First-principles data

Li(H2SeO3)(HSeO3) [Pc]
functional: r²SCAN+D4
cell length a: 5.409 angstrom
b lattice parameter: 7.849 angstrom
length of lattice vector c: 7.078 angstrom
β angle: 122.60 degrees

CoSb3 [Im-3]
functional: optB88-vdW
cell length a: 9.135 angstrom
expt.: a = 9.035 Å (skutterudite, 300 K, powder XRD Rietveld)

gurimite (Ba3V2O8)
functional: B3LYP
cell length a: 5.889 angstrom
length of lattice vector c: 21.433 angstrom
expt.: a = 5.773, c = 21.339 Å (diffraction)

perovskite SmScO3
functional: DFT (PBEsol)
cell length a: 5.745 angstrom
b lattice parameter: 7.923 angstrom
length of lattice vector c: 5.483 angstrom
expt.: a = 5.759, b = 7.963, c = 5.528 Å (orthorhombic perovskite, Pnma setting, powder X-ray diffraction, on the paper's own axes)

PdTe2 [P-3m1]
functional: B3LYP
cell length a: 4.103 angstrom
length of lattice vector c: 5.747 angstrom
expt.: a = 4.037 Å (trigonal 1T (CdI2 type), single crystal, X-ray diffraction)

α-NaFeO2-type KBiSe2
functional: r²SCAN+rVV10
cell length a: 4.256 angstrom
length of lattice vector c: 22.922 angstrom
expt.: a = 4.264, c = 23.029 Å (298 K, synchrotron powder diffraction)

Nb2SnC MAX phase [P63/mmc]
functional: r²SCAN+D4
cell length a: 3.256 angstrom
length of lattice vector c: 13.762 angstrom
expt.: a = 3.241, c = 13.802 Å (211 MAX phase)

ceria (CeO2) [Fm-3m, cubic]
functional: BLYP
cell length a: 5.536 angstrom
expt.: a = 5.411 Å (cerianite)

YCo3B2 [P6/mmm]
functional: rVV10
cell length a: 5.020 angstrom
length of lattice vector c: 3.036 angstrom
expt.: a = 5.051, c = 3.035 Å (diffraction)

cubic Laves phase NbCr2
functional: RPBE
cell length a: 6.988 angstrom
expt.: a = 6.99 Å

stannite-type Cu2CoSnS4
functional: PBE0
cell length a: 5.415 angstrom
length of lattice vector c: 10.875 angstrom
expt.: a = 5.4, c = 10.796 Å (stannite, powder XRD)

D023 HfAl3
functional: SCAN
cell length a: 3.961 angstrom
length of lattice vector c: 17.008 angstrom
expt.: a = 3.989, c = 17.156 Å (ZrAl3 type)

Mn3Al2Si3O12 garnet
functional: optB86b-vdW
cell length a: 11.657 angstrom
expt.: a = 11.62 Å (291.9 K, X-ray powder diffraction at 18.7 °C)

monoclinic KPb2Cl5 [P2_1/c, monoclinic]
functional: revTPSS
remark: it relaxed far from the starting structure
cell length a: 8.903 angstrom
b lattice parameter: 7.950 angstrom
length of lattice vector c: 12.625 angstrom
β angle: 89.95 degrees

β-MgMoO4 [C2/m, monoclinic]
functional: BEEF-vdW
cell length a: 10.447 angstrom
b lattice parameter: 9.466 angstrom
length of lattice vector c: 7.123 angstrom
β angle: 106.23 degrees

alpha-Ta5Si3 [I4/mcm]
functional: RPBE
cell length a: 6.585 angstrom
length of lattice vector c: 12.000 angstrom
expt.: a = 6.503, c = 11.849 Å (tetragonal, second form)

cubic IrAs3 [Im-3, cubic]
functional: PBE+D3
cell length a: 8.499 angstrom
expt.: a = 8.47 Å (unfilled skutterudite, powder XRD)

orthorhombic PrScO3 [Pnma, orthorhombic]
functional: vdW-DF3-opt2
cell length a: 5.804 angstrom
b lattice parameter: 8.030 angstrom
length of lattice vector c: 5.604 angstrom
expt.: a = 5.78, b = 8.024, c = 5.607 Å (orthorhombic perovskite, Pnma setting, powder X-ray diffraction, on the paper's own axes)

AuIn2 [Fm-3m]
functional: rev-vdW-DF2
cell length a: 6.639 angstrom
expt.: a = 6.52 Å (fluorite, 298 K)

D022 TaPd3 [I4/mmm]
functional: BEEF-vdW
cell length a: 3.947 angstrom
length of lattice vector c: 8.111 angstrom
expt.: a = 3.88, c = 7.978 Å (diffraction)

GdNi [Cmcm]
functional: LAK
cell length a: 3.855 angstrom
b lattice parameter: 10.587 angstrom
length of lattice vector c: 4.272 angstrom
expt.: a = 3.778, b = 10.365, c = 4.221 Å (diffraction, on the paper's own axes)

inverse spinel Fe2TiO4 [Imma, orthorhombic]
functional: DFT (r2SCAN)
cell length a: 5.848 angstrom
b lattice parameter: 5.926 angstrom
length of lattice vector c: 8.731 angstrom

orthorhombic Ru2Si3 [Pbcn, orthorhombic]
functional: revTPSS
cell length a: 10.995 angstrom
b lattice parameter: 8.955 angstrom
length of lattice vector c: 5.509 angstrom
expt.: a = 10.991, b = 8.905, c = 5.495 Å (diffraction, on the paper's own axes)

rock-salt EuTe [Fm-3m]
functional: DFT (r2SCAN)
cell length a: 6.524 angstrom
expt.: a = 6.57 Å (rock-salt)